Formula  Symmetry  Case  Theory  Remark  Atomic volume [Å³ per atom]  measured
cubic GdNiSb  -  -  PBE  -  22  -
Rb2TeF6  Fm-3m  -  PET-OMat-S (machine-learned potential)  -  21  -
Sr₂PbSnO₆  P4/mmm  -  PBEsol  -  14  -
RuCo₂Cu  C2/m  +1.2% uniaxial strain parallel to [010]  SevenNet-0 (machine-learned potential)  not the ground state  12  -
zinc-blende GaP  F4̄3m  -  LAK  -  21  volume = 20.24 Å³/atom (diffraction)
ZnSiN₂  R3̄m  -  SevenNet-0 (machine-learned potential)  -  9  -
LaLuAl₂O₆  R3  -  CHGNet 0.3.0 (machine-learned potential)  -  11  -
Mn₂Fe₅Ni  Amm2  -  PET-OMat-S (machine-learned potential)  -  11  -
ScB₅N₆  P3m1  -  PBE+D3(BJ)  -  11  -
Cd₂ZnS₂Se  P3m1  (0001)-plane biaxial strain: +0.75%  SevenNet-0 (machine-learned potential)  -  26  -
SiGe  P6₃/mmc  -  PBEsol  -  21  -
NbMoTe₄  P6̄m2  -  rev-vdW-DF2  -  26  -
InGa₄P₅  I4̄m2  -  PBE+D3  -  22  -
CdZn2Se3  Cc  -  Stillinger-Weber (force field)  -  24  -
SnSi₆Ge₇  R3  (0001)-plane biaxial strain: +1.6%  PBEsol  -  23  -
T2-MgAl₂C₂  P3̄m1  -  PBE  -  12  volume = 11.49 Å³/atom (298 K, diffraction)
InAl2PAs2  I-4m2  at 2 GPa  PBE+D3  -  23  -
GaInN₂  R3m  -  PBE  -  14  -
ScAlO₃  R3c  -  r2SCAN  -  10  ScAlO3 (Pnma): volume = 9.30 Å³/atom (diffraction)
Ba₂HgGeO₅  Pmm2  -  r2SCAN  -  17  -
ScGaO₃  P6₃/mmc  (0001)-plane biaxial strain: +2%  PET-OMat-S (machine-learned potential)  -  12  -
Cs₅Sr₂As₃  I4/mmm  (100)-plane biaxial strain: -0.75%  WC  -  39  -
YNi3  Pm-3m  -  PBEsol  -  14  YNi3 (R-3m): volume = 14.57 Å³/atom (diffraction)
Ba3Al2TiO8  Cm  +1% biaxial strain in the (001) plane  PBEsol  -  15  -
B₃N₂Sb  P6̄m2  -  r2SCAN+rVV10  -  14  -
B₆N₅As  Amm2  -  GFN1-xTB (tight binding)  doubtful: it relaxed to a cell whose proportions differ from the given one's by over 8%  10  -
Ga₄PN₃  P4̄3m  pressure: 15 GPa  PBE  -  13  -
ScInAl2O6  R3  -2% biaxial strain in the (10-10) plane  PBEsol  -  10  -
WC-type NbN  -  -  SevenNet-0 (machine-learned potential)  -  11  volume = 10.44 Å³/atom (diffraction)
PbRuO₄  P4̄2₁m  (100)-plane biaxial strain: -3%  MACE-MPA-0 (machine-learned potential)  -  13  -
PbAl₂SnO₆  P4/mmm  pressure: 1.5 GPa  CHGNet 0.3.0 (machine-learned potential)  -  11  -
RbH₈InN₄  P4/n  (001)-plane biaxial strain: +1.5%  PBEsol  -  11  -